First-principles data

GW (G0W0@PBE) run on triclinic C18H10Cl2 (P-1), under an applied pressure of 6 GPa finished: calculated minimum direct energy gap = 1.954 eV
r2SCAN+D3(BJ) run on triclinic C28H14Cl2N4 (P-1), under biaxial strain of +1.5% in the (001) plane (remark: doubtful: the gap is so narrow that the bands may be crossed or inverted) finished: calculated minimum direct energy gap = 0.145 eV
revTPSS run on trigonal CSi (P3m1) finished: calculated minimum direct energy gap = 2.694 eV [measured: CSi (cubic, F-43m): smallest direct gap = 6.0 eV (300 K)]
DFT (PBEsol) run on monoclinic Al3As6Ga4InP2 (Cm) finished: calculated minimum direct energy gap = 0.910 eV
rev-vdW-DF2 run on trigonal Mo3S2Se4 (P3m1) finished: calculated minimum direct energy gap = 0.690 eV
SCAN run on triclinic BaBiCl5ILi (P1) finished: calculated minimum direct energy gap = 3.737 eV
HSE06 hybrid DFT run on rhombohedral Bi2PbS4 (R-3m), under biaxial strain of -3% in the (0001) plane finished: calculated minimum direct energy gap = 1.427 eV
DD-r2SCANH run on monoclinic K2O9Ti4 (C2/m) finished: calculated minimum direct energy gap = 6.053 eV [measured: band gap = 3.54 eV (optical absorption edge)]
PBE0 run on rhombohedral Al10MgO16 (R3m), [1-100] axis strained by +1.6%, remaining dimensions unchanged finished: calculated minimum direct energy gap = 7.317 eV
DFT (PBEsol) run on monoclinic HgPb5Se6 (C2/m), under biaxial strain of +0.75% in the (001) plane (remark: doubtful: the gap is so narrow that the bands may be crossed or inverted) finished: calculated minimum direct energy gap = 0.595 eV
HSE06+D3 run on C6H6In2Cl2Se4 (P-1), at 1 GPa finished: calculated minimum direct energy gap = 4.177 eV
DSH run on C3H6N8 (P-1), at 3 GPa finished: calculated minimum direct energy gap = 6.796 eV
GW (G0W0@HSE06) run on trigonal BrHILa (P-3m1), lattice fixed to that of YHBrI finished: calculated minimum direct energy gap = 4.905 eV
revM06 run on trigonal Cd3MgS6Zn2 (P3m1), under biaxial strain of -2% in the (11-20) plane finished: calculated minimum direct energy gap = 3.964 eV
HSE06 hybrid DFT run on orthorhombic MgNi2O3 (Cmmm), lattice fixed to that of MgCu2O3 (remark: doubtful: the run may have ended in a false, metastable or unconverged electronic or spin state) finished: calculated minimum direct energy gap = 1.102 eV, largest local spin magnetic moment μ_spin = 0.027 μ_B
r2SCANh run on SrSbS4 (P-1) finished: calculated minimum direct energy gap = 1.833 eV